First-principles data

Calculations on YbPt5 (P6/mmm) (+1.6% uniaxial strain along [0001]) with DFT-r2SCAN yield an average volume per atom of 18.0 A^3/atom.
With DFT (LDA), we obtain for Be5Fe (F-43m) (+1.5% uniaxial strain along [001]) an average volume per atom of 7.9 A^3/atom.
With vdW-DF3-opt1, we obtain for NaCl-type mercury sulfide an average volume per atom of 20.8 A^3/atom. In the lab, HgS (F-43m) shows a volume of 25.05 Å³/atom (diffraction).
Calculations on HfWTi3C5 (R3m) (at 6 GPa) with DFT-r2SCAN yield an average volume per atom of 10.4 A^3/atom.
Calculations on Ti2Rh2ZnGa (C2/m) with MACE-MPA-0 (machine-learned potential) yield an average volume per atom of 15.2 A^3/atom.
Calculations on potassium thioarsenate (K3AsS4) (I-43m) with r2SCAN+D3(BJ)-ATM yield an average volume per atom of 27.3 A^3/atom.
Calculations on LaCoPb6 (P4/mmm) with DFT-PBEsol yield an average volume per atom of 28.7 A^3/atom.
With DFT (LDA), we obtain for Ta2Re (I4/mmm) an average volume per atom of 16.1 A^3/atom.
With DFT-r2SCAN, we obtain for NbVO5 (P4/nmm) (ε_[001] = -1%, uniaxial) an average volume per atom of 13.3 A^3/atom.
Calculations on SnZn3 (Pm-3m) with DFT-HSE06 yield an average volume per atom of 18.2 A^3/atom.
Calculations on CuAlOSe (P4/nmm) (at a pressure of 1 GPa) with r2SCAN+rVV10 yield an average volume per atom of 13.3 A^3/atom.
Calculations on CuOF (Pna21) with HSE06+D3(BJ) yield an average volume per atom of 10.8 A^3/atom.
Calculations on GaAlPAs (P3m1) (ε_biax = +3% in the (0001) plane) with PET-MAD-S 1.6 (machine-learned potential) yield an average volume per atom of 22.7 A^3/atom.
Calculations on CoNi2Ga (P4/mmm) (-3% biaxial strain in the (001) plane) with DFT-PBEsol yield an average volume per atom of 10.7 A^3/atom.
With MACE-MPA-0 (machine-learned potential), we obtain for Ni2AuSn (P4/mmm) an average volume per atom of 14.8 A^3/atom.
With DFT-PBEsol, we obtain for Nb6FeSb2 (P-62m) an average volume per atom of 17.7 A^3/atom.
With DFT-PBEsol, we obtain for AlBiS (Pnma) an average volume per atom of 25.6 A^3/atom.
With LAK, we obtain for TiRhAgSn (F-43m) an average volume per atom of 17.6 A^3/atom.
With DFT-PBEsol, we obtain for CoPtNi (P3m1) (ε_biax = +3% in the (11-20) plane) an average volume per atom of 12.8 A^3/atom.
Calculations on In4Al3P4Bi3 (R3m) with DFT-r2SCAN yield an average volume per atom of 28.2 A^3/atom.
With DFT-r2SCAN, we obtain for MoMnAs (P42/mmc) an average volume per atom of 15.0 A^3/atom.
Calculations on triuranium silicide (U3Si) (I4/mcm) (ε_biax = +2.4% in the (100) plane) with DFT-r2SCAN yield an average volume per atom of 19.6 A^3/atom. Experimentally, unstrained U3Si (I4/mcm) has a volume of 19.77 Å³/atom (diffraction).
Calculations on magnetite (Fe3O4) (Fd-3m) (-1% uniaxial strain along [110]) with DFT-PBEsol yield an average volume per atom of 10.1 A^3/atom. When unstrained Fe3O4 (Fd-3m) is measured, the volume is 10.60 Å³/atom (298 K, diffraction).
With r2SCAN+D3(BJ)-ATM, we obtain for Ti3B2O (C2/c) an average volume per atom of 10.7 A^3/atom.